Simulation summary

formula & symmetry & system & functional & remark & result & experimental value \\
\hline
tetragonal spinel Mn3O4 & - & - & GGA-PBE & not the ground state & a 5.826 Å; c lattice constant 9.614 Å; ρ 4.658 g/cm³; average distance from each atom to its closest neighbor 1.965 Å; minimum first-shell distance around O 1.953 Å; longest O–X distance (X = first-shell neighbor) 2.037 Å & a = 5.76, c = 9.44 Å (hausmannite), density = 4.86 g/cm³ (hausmannite) \\
cubic Ba2TiSnO6 & Fm-3m, No. 225 & - & GGA-PBE & - & a 8.204 Å; ρ 6.462 g/cm³; average distance from each atom to its closest neighbor 2.187 Å & - \\
1T-PdTe2 & - & 2 GPa & r²SCAN & - & a 4.042 Å; c lattice constant 5.130 Å; ρ 8.275 g/cm³; average distance from each atom to its closest neighbor 2.708 Å; minimum first-shell distance around Te 2.708 Å; longest Te–X distance (X = first-shell neighbor) 2.708 Å & PdTe2 (Cd(OH)2 (C6) type, P-3m1) at ambient pressure: density = 8.33 g/cm³ (single crystal, pycnometry); PdTe2 (merenskyite, P-3m1) at ambient pressure: a = 4.037, c = 5.132 Å \\
rhombohedral Nb3V3Ru2 & R3m, No. 160 & - & GGA-PBE & - & a 4.409 Å; c lattice constant 21.64 Å; ρ 8.666 g/cm³; average distance from each atom to its closest neighbor 2.655 Å & - \\
rhombohedral Ga4P3As & R3m, No. 160 & - & GGA-PBEsol & - & a 3.884 Å; c lattice constant 38.06 Å; ρ 4.475 g/cm³; average distance from each atom to its closest neighbor 2.364 Å & - \\
monoclinic TiGeSi & P2, No. 3 & 12 GPa & GGA-PBE & - & a 4.791 Å; b-axis length 8.196 Å; c lattice constant 4.894 Å; ρ 5.887 g/cm³; average distance from each atom to its closest neighbor 2.536 Å; minimum first-shell distance around Si 2.528 Å & - \\
Hf3ZrCN3 & Pm & +1.6% uniaxial strain along [100] & GGA-PBEsol & - & a 5.515 Å; b-axis length 3.148 Å; c lattice constant 5.441 Å; ρ 11.97 g/cm³; average distance from each atom to its closest neighbor 2.265 Å; minimum first-shell distance around C 2.256 Å & - \\
trigonal PtSTe & P3m1, No. 156 & - & r2SCAN+D3(BJ) & - & a 3.824 Å; c lattice constant 4.926 Å; ρ 9.441 g/cm³; average distance from each atom to its closest neighbor 2.539 Å; minimum first-shell distance around S 2.498 Å; longest S–X distance (X = first-shell neighbor) 2.498 Å & - \\
monoclinic Ge2SbPO & Cm, No. 8 & -2.25% biaxial strain parallel to (100) & GGA-PBEsol & - & a 6.384 Å; b-axis length 10.83 Å; c lattice constant 12.18 Å; ρ 4.955 g/cm³; average distance from each atom to its closest neighbor 2.088 Å; minimum first-shell distance around P 2.346 Å & - \\
monoclinic InSbTe3 & Cm, No. 8 & 2 GPa & GGA-PBEsol & - & a 13.05 Å; b-axis length 4.175 Å; c lattice constant 6.352 Å; ρ 6.278 g/cm³; average distance from each atom to its closest neighbor 2.790 Å; minimum first-shell distance around In 2.780 Å & - \\
monoclinic Cd4SSeTe2 & Pm, No. 6 & -2.4% biaxial strain parallel to (001) & GGA-PBEsol & - & a 7.035 Å; b-axis length 4.295 Å; c lattice constant 7.824 Å; ρ 5.730 g/cm³; average distance from each atom to its closest neighbor 2.611 Å; minimum first-shell distance around Cd 2.507 Å & - \\
monoclinic MgCd2ZnO4 & Cm, No. 8 & 10 GPa & GGA-PBEsol & - & a 12.47 Å; b-axis length 3.288 Å; c lattice constant 5.641 Å; ρ 6.076 g/cm³; average distance from each atom to its closest neighbor 1.973 Å; minimum first-shell distance around Zn 1.903 Å & - \\
cubic BaSrZrSnO6 & F-43m, No. 216 & - & r²SCAN & - & a 8.270 Å; ρ 6.235 g/cm³; average distance from each atom to its closest neighbor 2.231 Å & - \\
4H diamond (C) & P63/mmc & +1.6% uniaxial strain along [0001] & GGA-PBEsol & - & a 2.506 Å; c lattice constant 8.403 Å; ρ 3.490 g/cm³; average distance from each atom to its closest neighbor 1.540 Å; minimum first-shell distance around C 1.540 Å; longest C–X distance (X = first-shell neighbor) 1.587 Å & unstrained C (hexagonal diamond (lonsdaleite, 2H), P63/mmc): density = 3.52 g/cm³ (theoretical density from lattice constants) \\
baddeleyite-type HfO2 & - & +2% uniaxial strain parallel to [010] & GGA-PBE & - & a 5.123 Å; b-axis length 5.313 Å; c lattice constant 5.301 Å; ρ 9.822 g/cm³; average distance from each atom to its closest neighbor 2.101 Å; minimum first-shell distance around O 2.068 Å & HfO2 (P21/c): a = 5.117, b = 5.175, c = 5.291 Å (on the paper's own axes); unstrained HfO2 (monoclinic, P21/c): density = 10.3 g/cm³ (powder) \\
hexagonal MgFe3B2 & P6_422, No. 181 & - & GGA-PBE & - & a 4.925 Å; c lattice constant 8.864 Å & - \\